Calculated properties

Q: What does HSE06 hybrid DFT give for CuV2S4 (Fd-3m)?
A: The V/N is 17.4 Å3/atom.

Task: estimate the revPBE result for In3 Tm1 (Pm-3m).
Answer: V/N 25.4 Å3/atom
As measured, In3 Tm1 (Pm-3m) has a volume of 23.53 Å³/atom (diffraction).